First-principles data

WSi$_2$ (space group P6$_3$/mmc, No. 194)
functional: rev-vdW-DF2
magnetic moment: 0.00 μ_B/atom

W$_4$Te$_2$Se$_3$S$_3$ (space group R3m, No. 160)
functional: r2SCAN+rVV10
bulk modulus B: 48 GPa

ScAsSe$_2$S (space group Pnma, No. 62)
functional: HSE06 with spin-orbit coupling where it matters, over all directions
average electron effective mass: 0.43 m_0

Tb$_6$IrSe$_5$ (space group C2/m, No. 12)
functional: r2SCAN
volume: 24.8 A^3/atom

CuTaO$_3$ (space group R$\bar{3}$c, No. 167)
functional: r2SCAN+U
bulk modulus B: 225 GPa

Li$_3$In$_2$GaTe$_6$ (space group I$\bar{4}$2d, No. 122), (105) face
functional: r2SCAN
surface energy per unit area: 0.36 J/m2

Bi$_2$MoO$_6$ (space group Pca2$_1$, No. 29)
functional: r2SCANh
volume: 13.9 A^3/atom
observed: volume 13.62 Å³/atom (diffraction)

Na6LaSb3 (space group R-3m)
functional: HSE06
enthalpy of formation: -0.67 eV per atom

bixbyite Ti2O3 (space group Ia-3)
functional: r2SCAN+U
magnetic moment: 0.40 μ_B/atom

Hf$_3$Au$_4$Sn$_4$ (space group I$\bar{4}$2m, No. 121), (111) face
functional: r2SCAN
remark: may be polar
surface energy per unit area: 1.44 J/m2

GeP$_3$ (space group R$\bar{3}$m, No. 166)
functional: r2SCAN+D4
enthalpy of formation: 0.01 eV per atom

Ti3BeB5 (space group Cmcm)
functional: r2SCAN
computed E$_{gap}$: 0.00 eV

Mg4Se3S (space group P63/mmc), (0001) surface
functional: r2SCAN+rVV10
ionization potential: 6.07 eV

Ta$_3$Ru (space group P4/mmm, No. 123), (212) face
functional: r2SCAN
workfunction: 3.96 eV

AgNbS$_2$ (space group P6$_3$/mmc, No. 194)
functional: r2SCAN+rVV10
volumetric mass density: 5.83 g cm⁻³
formation energy ΔE$_{cp}$ relative to the most competing phases: -13 meV/atom
cohesive energy: 4.95 eV per atom

Sc$_4$Zr$_2$Tc$_3$Al$_3$ (space group P$\bar{3}$m1, No. 164), (11$\bar{2}$2) face
functional: r2SCAN
surface energy per unit area: 1.96 J/m2

TaGaSi (space group Cmcm)
functional: r2SCAN+D4
bulk modulus B: 174 GPa

Ti$_4$AlSiN$_2$ (space group P$\bar{6}$m2, No. 187)
functional: r2SCAN
enthalpy of formation: -1.30 eV per atom

Ca$_2$CuTa$_3$N$_6$ (space group R$\bar{3}$m, No. 166)
functional: r2SCAN+rVV10
minimum principal-axis plasma energy ħω_p,min: 2.67 eV
ratio of the second-largest to the largest principal plasma energy: 1
flat-surface absorptance averaged over the solar spectrum: 57 %
visible light transmittance of a film 10 nm thick: 52 %
LSPR quality factor −ε′/ε″ (λ = 633 nm): 0.00
reflectance at 633 nm: 24 %

AgGe2SbTe4 (space group R3m), (01-15) surface
functional: r2SCAN+rVV10
remark: perhaps lowered by a distortion
surface energy per unit area: 0.44 J/m2

ordered Ge$_{0.5}$Si$_{0.5}$As (space group Cm, No. 8)
functional: r2SCAN
remark: without LO-TO splitting
highest optical phonon frequency at Γ: 502 cm-1

WO$_3$ (space group Aea2, No. 41)
functional: HSE06
computed E$_{gap}$: 3.20 eV
observed: WO3 (phase not stated): band gap 2.8 eV (orthorhombic)

TeSeO$_4$ (space group P2$_1$, No. 4)
functional: r2SCAN+rVV10
shear modulus μ: 26 GPa
Young's modulus of elasticity: 63 GPa

marcasite-type RuAs2 (space group Pnnm)
functional: Boltzmann equation in r2SCAN
ratio of coherence conductivity κ$_c$ to total lattice thermal conductivity κ$_L$ at room temperature (BTE with the r2SCAN functional): 0.25 %
ratio of maximum to minimum directional lattice thermal conductivity at room temperature from the Boltzmann transport equation with the r2SCAN functional: 1.10
minimum principal component of κ$_{ph}$(300 K) from the BTE at the r²SCAN level: 33.49 W/(m·K)
mean ratio of phonon line width to phonon frequency at room temperature (DFT-BTE, r2SCAN): 0.26 %
average κ$_L$ at room temperature (BTE, r2SCAN): 34.60 W/(m·K)
observed: thermal conductivity 16 W/(m K) (polycrystal, 295 K, laser flash)

LiC$_5$ (space group Cmmm, No. 65), spin-orbit: if heavy
functional: anisotropic Eliashberg theory in r2SCAN
r2SCAN superconducting critical temperature from the anisotropic Eliashberg equations with any spin–orbit coupling (SOC) correction applied: 1.1 K

Li$_4$TaNb$_3$O$_{12}$ (space group R3, No. 146)
functional: r2SCAN
magnetic moment: 0.00 μ_B/atom

BiCdIn2O6 (space group R3), start: r²SCAN
functional: G₀W₀@r2SCAN
G0W0 quasiparticle weight at the Fermi level (r2SCAN starting point): 0.58
G0W0 band narrowing at the Fermi level (r2SCAN starting point): -20 %
G0W0 occupied bandwidth (r2SCAN starting point): 7.07 eV

Mg17CoO18 (space group P-3m1)
functional: r2SCAN+U
shear modulus μ: 131 GPa
Young's modulus of elasticity: 312 GPa

Au2TeI6 (space group C2/c)
functional: r2SCAN+rVV10
volumetric mass density: 6.10 g cm⁻³
formation energy ΔE$_{cp}$ relative to the most competing phases: 51 meV/atom
cohesive energy: 2.13 eV per atom

CdIn$_7$Ga$_2$ON$_9$ (space group Pmc2$_1$, No. 26)
functional: r2SCAN
volume: 14.7 A^3/atom

Mg$_4$W$_3$Mo$_3$O$_{16}$ (space group P3m1, No. 156)
functional: HSE06
computed minimum direct band gap: 2.47 eV

CoZn (space group P4/mmm)
functional: r2SCAN
volume: 12.1 A^3/atom